compound & symmetry & system & measured & method & remark & result \\
\hline
titanium orthosilicate & C222_1 & in the SnSiO4 lattice & - & PBEsol & - & calculated energy gap 4.24 eV \\
mercuric telluride & P3_221 & -2% (11-20) biaxial strain & unstrained HgTe (zincblende, F-43m): band gap 0.0 eV (298 K, zero-gap, direct) & DD-r2SCANH & - & calculated direct band gap 1.226 eV \\
TiMoSiC3 & P3m1 & - & - & PET-OMat-S (machine-learned potential) & - & cell volume per atom 12.2 A^3/atom \\
PbBeZn2S4 & P3m1 & - & - & PET-OMat-S (machine-learned potential) & - & cell volume per atom 21.6 A^3/atom \\
CaPdH6 & R-3m & - & - & PET-MAD-S 1.6 (machine-learned potential) & - & cell volume per atom 9.3 A^3/atom \\
CdZn4Te5 & R3m & - & - & r2SCAN & - & cell volume per atom 29.8 A^3/atom \\
BaSb2Te4 & R-3m & - & - & HSE06 & - & calculated direct band gap 0.707 eV \\
La4CdNiO4 & Cmmm & - & - & r2SCAN+rVV10 & - & cell volume per atom 21.4 A^3/atom \\
AlB4N5 & I-4m2 & [110] axis strained uniaxially by +1% & - & r2SCAN & - & strain energy per atom 1.047 meV per atom; uniaxial stress (tension positive) 5.446 GPa \\
Si6CSn2Ge3 & C2 & -1.6% (001) biaxial strain & - & HSE06 & - & calculated energy gap 0.47 eV \\
CuInSe2 & P-4m2 & - & CuInSe2 (I-42d): highest zone-centre phonon 212 cm⁻¹ (unpolarised far-infrared reflectivity) & r2SCAN & without LO-TO splitting & highest optical phonon frequency at Γ 208 cm^-1 \\
cesium hexafluoroosmate(V) & R-3m & +3.6% shear deformation between [1-100] and [11-20] & - & r2SCAN & - & magnetization M 0.38 Bohr magnetons per atom \\